Simulation summary

r2SCAN+rVV10 predicts that the trifluoromethyl iodide (0 1 1) surface in No. 64 has an E_surf of 0.1 J/m2.

DFT-r2SCAN gives YAg₂In in No. 225 a mass per unit volume of 8.30 g/cm³, an energy above the lowest-energy combination of other phases of -24 meV/atom and a DOS at the Fermi level of 0.33 per eV per atom.

derived from AMSET without the carriers' screening of phonons (r2SCAN's bands fitted to HSE06's, with spin-orbit coupling), and from the phonons' Boltzmann equation (r2SCAN+rVV10) predicts that Mg₃CdSe₄ in No. 215 has a peak p-type ZT at 600 K with the lattice thermal conductivity scaled from 300 K of 0.111.

r2SCAN with independent particles and HSE06's gap, at long wavelengths predicts that YAlGeO₅ in No. 55 has a long-wavelength birefringence in the independent-particle approximation of 0.044 and a n(0) (IPA) of 1.85.

DFT-HSE06 gives MgCd₂Te₃ in No. 44 a calculated smallest direct band-gap energy Eg,dir of 2.13 eV.

r2SCAN+rVV10 predicts that the La₂In₃Bi₃ (1 1 2) surface in No. 47 has an E_surf of 0.7 J/m2.

r2SCANh, of the electrons alone, at long wavelengths predicts that Sn2(PO4)2(SO4) in Cc has a birefringence of 0.015 and an optical index n of 1.590.

DFT-r2SCAN predicts that Y₄BiSe₂ in No. 63 has a mass per unit volume of 6.30 g/cm³, an energy above the lowest-energy combination of other phases of 20 meV/atom, a cohesive energy of 4.86 eV/atom and a DOS at the Fermi level of 0.45 per eV per atom.

DFT-r2SCAN gives ScFe₂ in No. 227 an average volume per atom of 15 Å³ per atom. Measurements on ScFe2 (Fd-3m) find a volume of 14.53 Å³/atom (diffraction).

DFT-HSE06 predicts that ScInO₃ in No. 185 has an enthalpy of formation of -2.6 eV/atom.

r2SCAN+rVV10 predicts that Mg₃ZnS₄ in No. 31 (temperature: 300) has a κL along the highest-κ direction at 300 K (r2SCAN, BTE) of 14.43 W/m-K, an isotropic average of the lattice thermal conductivity tensor at 300 K without isotopic disorder (phonon Boltzmann equation, r2SCAN meta-GGA) of 14.25 W/m-K, a relative weight of four-phonon processes in the scattering of heat-conducting phonons at 300 K (r2SCAN Boltzmann transport) of 9.7 %, a thermal-conductivity-weighted median phonon mean free path at 300 K from r2SCAN BTE calculations of 89.9 nm, an aa component of the lattice thermal conductivity tensor at 300 K (BTE with r2SCAN force constants) of 14.43 W/m-K and a κph(300 K) parallel to b from the Peierls–Boltzmann equation at the r²SCAN level of 12.06 W/m-K.

DFT-r2SCAN gives LiVAs in No. 129 a mass per unit volume of 4.57 g/cm³, an energy above the lowest-energy combination of other phases of 19 meV/atom, a cohesive energy of 3.73 eV/atom and a DOS at the Fermi level of 0.03 per eV per atom.

DFT-HSE06 gives Cu₂ZnGeSeS₃ in No. 8 a net magnetic moment μ of 0.0 μB per atom.

DFT-r2SCAN predicts that ErYAl₂O₆ in No. 26 has an electronic dielectric permittivity εel (r2SCAN meta-GGA) of 3.81.

r2SCAN+U gives the LaMoO₃ (1 2 1) surface in No. 62 a VBM depth below vacuum of 4.3 eV.

DFT-r2SCAN gives SrIrIn₄ in No. 51 a mass per unit volume of 8.44 g/cm³, an energy above the lowest-energy combination of other phases of -23 meV/atom, a cohesive energy of 3.57 eV/atom and a DOS at the Fermi level of 0.23 per eV per atom.

r2SCAN, from the optical spectrum predicts that MnRhGe in No. 46 has a plasma frequency of the Drude term of 2.59 eV.

HSE06+D3 gives wurtzite aluminium arsenide a calculated band gap of 2.4 eV. In the lab, AlAs (F-43m) shows a band gap of 2.16 eV (298 K).

r2SCAN+rVV10 gives GaBr in Cmcm a net magnetic moment μ of 0.0 μB per atom.

an optimally tuned hybrid with spin-orbit coupling predicts that Cu2ZnSiS4 in Pc has a calculated band gap of 3.3 eV. Experiment gives Cu2ZnSiS4 (α, orthorhombic) a band gap of 3.04 eV.

DD-r2SCANH with spin-orbit coupling predicts that Cu₂InBS₄ in No. 82 has a calculated band gap of 2.5 eV.

DFT-PBEsol gives NiRuSe₄ in No. 14 an enthalpy of formation of -0.4 eV/atom.

Boltzmann equation in the hybrid HSE06 gives wurtzite-derived zinc silicon nitride a relative coherence contribution to the lattice thermal conductivity at 300 K (BTE, HSE06) of 0.41 %, a ratio of κL along the most conductive direction to that along the least conductive at 300 K (Boltzmann transport, HSE06) of 1.19, a lattice contribution to the thermal conductivity at 300 K, minimized over direction (Boltzmann equation, HSE06 hybrid functional) of 51.24 W/m-K, a mean relative phonon linewidth at 300 K (HSE06) of 0.7 % and an average κL at 300 K (HSE06, BTE) of 54.80 W/m-K.

Boltzmann equation in the hybrid HSE06 gives HgZnO₂ in No. 166 a relative coherence contribution to the lattice thermal conductivity at 300 K (BTE, HSE06) of 3.15 %, a ratio of κL along the most conductive direction to that along the least conductive at 300 K (Boltzmann transport, HSE06) of 2.12, a lattice contribution to the thermal conductivity at 300 K, minimized over direction (Boltzmann equation, HSE06 hybrid functional) of 5.06 W/m-K, a phonon ⟨Γ/ω⟩ at 300 K (HSE06, BTE) of 4.70 % and an orientation-averaged phonon thermal conductivity at 300 K calculated with the HSE06 hybrid functional of 6.95 W/m-K.